{"compound": "In₃Ga₂AsP₄", "space_group": "R3m", "method": "DFT-r2SCAN", "remark": "without LO-TO splitting", "ω_max(Γ) [1/cm]": 366}
{"compound": "SO3", "space_group": "P21/c", "method": "HSE06+D3(BJ)", "remark": "without LO-TO splitting", "ω_max(Γ) [1/cm]": 1563}
{"compound": "MgLaAgSiGe", "space_group": "C222₁", "method": "DFT (LDA)", "density of electronic states g(E) within roughly 0.4 eV on either side of the Fermi level [states/eV per atom]": 0.413, "mixing energy relative to MgLaAgSi₂ and MgLaAgGe₂ in the I-4m2 structure [meV atom⁻¹]": 1.633}
{"compound": "Ag4CuAl5", "space_group": "P-6m2", "method": "DFT-r2SCAN", "intrinsic resistivity at 300 K [micro-ohm cm]": 9.3}
{"compound": "GeSi₁₀C", "space_group": "P3m1", "system": "-2% biaxial strain in the (0001) plane", "method": "DFT (LDA)", "volume per atom [Å3/atom]": 17.6}
{"compound": "β-cristobalite silicon(IV) oxide", "space_group": "I-42d", "system": "-1% uniaxial strain along [110]", "method": "r2SCAN+rVV10", "volume per atom [Å3/atom]": 14.3, "experimental value": "unstrained SiO2 (P3221): volume 12.56 Å³/atom (diffraction)"}
{"compound": "hexagonal gallium monotelluride", "space_group": "P6₃/mmc", "system": "-2.4% uniaxial strain along [1-100]", "method": "HSE06+D3", "computed bandgap [eV]": 0.92, "experimental value": "GaTe (P63/mmc): smallest direct gap 1.45 eV (film, optical transmission)"}
{"compound": "MgCu₂SnSe₄", "space_group": "I-4", "system": "+1.5% shear strain between [110] and [001]", "method": "SevenNet-0 (machine-learned potential)", "lowest zone-centre optic mode frequency (negative when imaginary) [1/cm]": 47.19}
{"compound": "TiAu₄", "space_group": "I4/m", "system": "+1.6% biaxial strain in the (110) plane", "method": "DFT-PBEsol", "volume per atom [Å3/atom]": 16.7}
{"compound": "Ba₄P₂IBr", "space_group": "P2/m", "method": "DFT-PBEsol", "Debye temperature from elastic constants [K]": 183.5}
{"compound": "LaHSe2", "space_group": "P21/m", "method": "PBEsol+D3(BJ)", "me* [m_e]": 1.42}
{"compound": "L12 PtPd3", "space_group": "Pm-3m", "method": "SCAN", "volume per atom [Å3/atom]": 14.7}
{"compound": "CaNiC", "space_group": "P4₂/mmc", "method": "HSE12s", "volume per atom [Å3/atom]": 15.7}
{"compound": "V4InGeN2", "space_group": "P-6m2", "method": "DFT-r2SCAN", "phonon-limited basal-plane resistivity at room temperature [micro-ohm cm]": 44.46, "300 K lattice-scattering resistivity along c [micro-ohm cm]": 263.8, "electron-phonon mass enhancement parameter λ": 0.814, "electron mean free path at room temperature [nm]": 2.092}
{"compound": "In₃Al₂P₂As₃", "space_group": "R3m", "system": "+0.5% biaxial strain in the (0001) plane", "method": "DFT-PBEsol", "lowest zone-centre optic mode frequency (negative when imaginary) [1/cm]": 34.94}
{"compound": "MgTa2O6", "space_group": "P42/mnm", "system": "-3% biaxial strain in the (001) plane", "method": "DFT-PBEsol", "static dielectric constant ε0": 31.3, "experimental value": "unstrained MgTa2O6 (P42/mnm): static permittivity 30.3 (ceramic, at microwave frequencies)"}
{"compound": "Ca₆MgCd₃In₂", "space_group": "I4mm", "method": "SevenNet-0 (machine-learned potential)", "formation enthalpy [eV atom⁻¹]": -0.37}
{"compound": "Ba₂GaTaO₆", "space_group": "Fm-3m", "method": "HSE06+BSE", "binding energy E_bind of the lowest momentum-direct exciton [eV]": 1.009, "n at 589 nm including e–h interaction": 2.166}
{"compound": "V₂Cu₃Pd₃", "space_group": "C222", "method": "DFT-PBEsol", "remark": "not the ground state", "bulk modulus K [GPa]": 197}
{"compound": "Ca2Au2PSb", "space_group": "P3m1", "system": "at 4 GPa", "method": "DFT-PBEsol", "a [Å]": 4.421, "c-axis length [Å]": 7.368, "crystal density [g/cc]": 8.347, "⟨dNN⟩ [Å]": 2.731}
{"compound": "DyIrSi₃", "space_group": "I4mm", "method": "HSE12s", "net spin moment [μB per atom]": 0.99}
{"compound": "ordered In₀.₈₇₅Al₀.₁₂₅", "space_group": "P-6m2", "method": "WC", "density of electronic states g(E) within roughly 0.2 eV on either side of the Fermi level [states/eV per atom]": 0.450}
{"compound": "Mg₅S₃SeTe", "space_group": "Imm2", "system": "+4.5% shear strain between [100] and [010]", "method": "DFT-r2SCAN", "static dielectric constant ε0": 6.7}
{"compound": "Zr₃SiSe", "space_group": "Cmcm", "system": "+0.8% biaxial strain in the (001) plane", "method": "DFT-PBEsol", "volume per atom [Å3/atom]": 20.3}
{"compound": "Mn₆Mo₂W", "space_group": "Fmmm", "method": "r2SCAN+rVV10", "remark": "doubtful", "density of electronic states g(E) within roughly 0.4 eV on either side of the Fermi level [states/eV per atom]": 0.846, "spin polarisation near the Fermi level [%]": -36.93, "highest spin moment of any atom [Bohr magnetons]": 3.171}
{"compound": "KRb2Cu3AsP", "space_group": "R3m", "method": "DFT-PBEsol", "volume per atom [Å3/atom]": 25.0}
{"compound": "ScLuTe₃", "space_group": "Cmc2₁", "method": "r2SCAN+rVV10", "formation enthalpy [eV atom⁻¹]": -1.45}
{"compound": "Ta₂CrMn", "space_group": "P4/mmm", "method": "SevenNet-0 (machine-learned potential)", "elastic modulus C44 [GPa]": 13.17, "ν (Hill average)": 0.433, "longitudinal sound velocity vl (polycrystalline) [km/s]": 4.618, "polycrystalline transverse sound velocity [km/s]": 1.591, "Debye temperature from elastic constants [K]": 220.8}
{"compound": "Ba2BiI", "space_group": "R-3m", "method": "DFT-PBEsol", "volume per atom [Å3/atom]": 44.7}
{"compound": "CaAg₃Ge", "space_group": "P4mm", "method": "DFT-HSE06", "lowest zone-centre optic mode frequency (negative when imaginary) [1/cm]": 69.61}
{"compound": "Zr₃SiO₈", "space_group": "I-42m", "method": "MS0", "formation enthalpy [eV atom⁻¹]": -3.48}
{"compound": "ordered In₀.₈Al₀.₂As", "space_group": "I-4m2", "method": "PET-OMat-S (machine-learned potential)", "formation enthalpy [eV atom⁻¹]": -0.27}